A (010) film of FeCoNi (about 9 Å thick (on the ordered crystal's own axes)) was studied in r2SCAN, where its computed E_gap equals 0.00 eV.
Ni3Al4(001) surface (C2/m) (13.6 Å slab) was studied in LDA (remark: doubtful: it includes the strain energy of another functional's geometry), where its surface formation energy equals 1.86 J/m2.
Within PBE+D3(BJ), an isolated sheet of 4H-lead(II) iodide (P6_3mc) (2-layer stack) is found to have an electron affinity of 3.80 eV.
zinc-blende SiGe (F-43m) was studied in revTPSS (remark: doubtful: it includes the strain energy of another functional's geometry), where its enthalpy of mixing ΔH_mix with respect to pure Fd-3m germanium and Fd-3m silicon equals 19.69 meV atom⁻¹.
tetragonal chromium monoboride(110) surface (I4_1/amd) (4.1 Å slab) was studied in revPBE (remark: doubtful), where its computed E_gap equals 0.00 eV. In experiments on bulk CrB (orthorhombic, Bf type, Cmcm), the band gap is 0 eV (metallic, no gap).
Neutral Vac_{Pt} (12-fold site) in Pt10AuAlP2 (Pmmm) (28-atom simulation cell) was studied in PW91 (remark: doubtful), where its N(E) within ~0.4 eV of E_F equals 0.449 states/eV per atom.
Within r²SCAN+SOC, a neutral Pb vacancy (site 2 of 5) in Pb5SnS4Se2 (P1) (36-atom cell, from the pure elements) (remark: doubtful: it includes the strain energy of another functional's geometry) is found to have a ΔE_f of 1.33 eV.
Within PBE, 3R-TaS2 (R3m) is found to have a N(E) within ~0.2 eV of E_F of 0.729 states/eV per atom and an average Fermi velocity of 2.783 10⁵ m/s.
Within PBE, YSc3Al2N6 (Pm) is found to have a CBM effective mass of 0.53 m₀.
Neutral Al_{P} (next to 3 Al and 1 In) in InAl4P3As2 (R3m) (40-atom simulation cell) was studied in r2SCAN, where its average nearest-neighbor outward relaxation at the defect site equals 0.144 Å and its largest displacement magnitude among host-lattice atoms equals 0.168 Å.
Within PET-MAD-S 1.6 (machine-learned potential), TaNb3As4P4 (Cm) is found to have a formation energy per atom of -0.66 eV atom⁻¹.
HfTi3O8 (C222) was studied in PBEsol (remark: doubtful), where its hole effective mass (harmonic mean over directions) equals 2.448 m₀.
Within PBEsol0, an isolated sheet of HfZrS2Te2 is found to have an E_vac − E_VBM of 5.50 eV.
Within PBE, Zn substituting for Li in LiRuGa4 (P4/mmm) (1 in 4) is found to have a N(E) within ~0.4 eV of E_F of 0.358 states/eV per atom.
A neutral Ge-on-Sn antisite in Sn3Ge3N8 (R-3m) (28-atom cell, from the pure elements) was studied in revPBE (remark: doubtful: it includes the strain energy of another functional's geometry), where its ΔE_f equals -1.05 eV.
Si4C3Ge (P-4m2) was studied in PBE+SOC, where its N(E) within ~0.4 eV of E_F equals 0.169 states/eV per atom.
Within MACE-MPA-0+D3(BJ) (machine-learned potential), SnTi3O8 (P3m1) is found to have a formation energy per atom of -2.64 eV atom⁻¹.
Within RPBE, B27 titanium monosilicide(001) surface (7.4 Å slab) is found to have a workfunction of 3.96 eV.
Within PBE, orthorhombic Ag3Sn is found to have an a of 4.876 Å, a unit cell dimension b of 6.059 Å, a lattice parameter c of 5.259 Å, a D_calc of 9.454 g/cm³, an average distance from each atom to its closest neighbor of 2.985 Å and a shortest interatomic contact of 2.980 Å. In experiments on it, a = 2.99, c = 4.81 Å (on the paper's own axes) and the density is 9.93 g/cm³ (Cu3Ti type (oP8)).
Within PBEsol, Ti_{Al} (site 1 of 2) in ScInAl2O6 (R3) (substituted fraction x = 1/8) is found to have an a of 5.130 Å, a lattice parameter c of 13.36 Å, an average bond length at the dopant site (6 nearest neighbors) of 2.012 Å and a ΔV_atom/V_atom of 1.677 %.
Cl_{S} (site 2 of 4) in Mg6S4SeTe (P3m1) (substituted fraction x = 1/16) was studied in HSE06, where its computed widest DOS gap near the Fermi level E_F equals 1.926 eV and its computed highest occupied to lowest unoccupied eigenvalue gap equals 0.000 eV.
wurtzite aluminum nitride was studied in PBE (remark: doubtful: it includes the strain energy of another functional's geometry), where its formation energy per atom equals -1.40 eV atom⁻¹. In experiments on it, the formation enthalpy is -76.1 kcal/mol (298 K, dissociation pressure).
Within PBE, a vanadium atom occupying a zirconium lattice site (4-fold site) in Zr3GeO8 (I-42m) (8.33% V substitution) is found to have an a of 5.024 Å, a lattice parameter c of 10.60 Å, an average bond length at the dopant site (4 nearest neighbors) of 1.867 Å and a ΔV_atom/V_atom of -0.841 %.
Within GW (G₀W₀@PBEsol), low quartz (silica) is found to have a computed E_gap of 8.71 eV. As measured, it has a band gap of 9.0 eV (quartz, approximate).
Neutral Vac_{O} (next to 2 W) in α-tungsten(VI) oxide (P4/nmm) (in-plane strain: -1% biaxial, plane: (001), cell size: 32 atoms, μ_O at the O-rich limit) was studied in revTPSS (remark: doubtful: it includes the strain energy of another functional's geometry), where its ΔE_f equals 3.65 eV.
Within LDA, neutral As_{In} (site 2 of 2) in InGaAs2 (P3m1) (relative to the pure elements, supercell of 32 atoms) (remark: doubtful: it includes the strain energy of another functional's geometry) is found to have a ΔE_f of 1.46 eV.
Within revPBE, BeGeAs2(11-20) surface (R3m) (7.6 Å slab) is found to have an E_vac − E_VBM of 4.75 eV.
Neutral Vac_{Sn} in Zn2SnGeO6 (R3) (relative to the pure elements, supercell of 40 atoms) was studied in PBE, where its ΔE_f equals 8.71 eV.
Fe4Ni(001) surface (I4/mmm) (21.3 Å slab) was studied in PBE, where its surface formation energy equals 2.42 J/m2.
Within PET-OMat-S (machine-learned potential), SiSn (F-43m) is found to have an incompressibility of 52 GPa.
orthorhombic bismuth(III) selenide(001) surface (Pnma) (22.9 Å slab) was studied in vdW-DF2, where its computed direct band gap equals 1.025 eV. When bulk Bi2Se3 (trigonal layered, R-3m) is measured, the band gap is 0.2 eV (optical measurement).
Within PBE, PdNi3GeSi(010) surface (P2_1/m) (3.8 Å slab) is found to have a N(E) within ~0.2 eV of E_F of 0.979 states/eV per atom.